First-principles data

1. BSH (P21/m), in the unit cell of BSF: evGW@r²SCAN calculated direct gap Eg,dir 6.474 eV
2. CsScSSe (R3m): BLYP calculated direct gap Eg,dir 1.986 eV
3. copper bismuth rhenium oxide CuBi2ReO6 (C2/m): HISS calculated direct gap Eg,dir 2.591 eV
4. CaLaNS (R3m): r²SCANh calculated direct gap Eg,dir 2.947 eV
5. cubic antiperovskite Mg3NSb, pressure: 6 GPa: DFT-HSE06 calculated direct gap Eg,dir 1.528 eV [experiment: Mg3NSb (Pm-3m): smallest direct gap 1.3 eV (film, 295 K, optical absorption onset)]
6. ordered AgGaS1.5Te0.5 (C2): TASK calculated direct gap Eg,dir 2.029 eV
7. germanium dioxide (C2/m): rSCAN calculated direct gap Eg,dir 3.105 eV [experiment: GeO2 (rutile, P42/mnm): band gap 4.68 eV]
8. RbScSe2 (P-3m1), on the lattice of KScSe2: QSGW calculated direct gap Eg,dir 3.589 eV
9. CsTlInNbTe4 (I222): DFT-HSE06 calculated direct gap Eg,dir 1.823 eV
10. antimonselite (antimony selenide), [001] axis strained uniaxially by -1%: r²SCAN+D3(BJ) calculated direct gap Eg,dir 1.102 eV [experiment: unstrained Sb2Se3 (orthorhombic, Pnma): smallest direct gap 1.17 eV (298 K)]
11. AgAl2O3I (Cm): HSE12 (remark: doubtful) calculated direct gap Eg,dir 0.610 eV
12. AlBP2 (Pmn21), [001] axis strained uniaxially by +2.4%: evGW0@r²SCAN calculated direct gap Eg,dir 1.632 eV